Compound & Symmetry & System & Method & Remark & Result & experimental value \\
\hline
ScAl3C3 & P6_3/mmc & uniaxial strain ε = +0.5% along [0001] & r2SCAN & - & cell volume per atom 12 Å³/atom & unstrained ScAl3C3 (P63/mmc): volume = 11.68 Å³/atom (diffraction) \\
MgAgZnSn & F-43m & - & LAK & - & theoretical electronic band gap 0.0 eV & - \\
HfZrGe2O8 & P-4m2 & - & MACE-MPA-0 (machine-learned potential) & - & polycrystalline shear modulus in the Voigt-Reuss-Hill approximation 57.95 GPa; Hill-averaged Young's modulus 155.8 GPa; elastic stiffness constant C11 267.0 GPa; elastic stiffness constant C12 99.84 GPa; elastic stiffness constant C13 130.2 GPa; elastic stiffness constant C33 244.7 GPa & - \\
Co5Pd & P-3m1 & - & PBEsol & - & cell volume per atom 11 Å³/atom & - \\
LiTaO3 & P4/mbm & - & PBEsol & - & cell volume per atom 11 Å³/atom & LiTaO3 (R3c): volume = 10.56 Å³/atom (diffraction) \\
TiSe2 & P-3m1 & lattice parameters set to SnSe2 values & LDA & doubtful & DOS near EF (about ±0.2 eV) 0.326 states/eV per atom & - \\
NbWO4 & I-4m2 & - & PBE & - & DOS near EF (about ±0.2 eV) 0.230 states/eV per atom & - \\
W4S3Se4Te & Cm & - & r2SCAN+D3(BJ) & - & length of lattice vector a 26.78 Å; b 3.277 Å; c-axis length 5.664 Å; ρ 8.708 g/cm3; mean NN distance 2.473 Å; conventional unit cell angle β 102.0 deg & - \\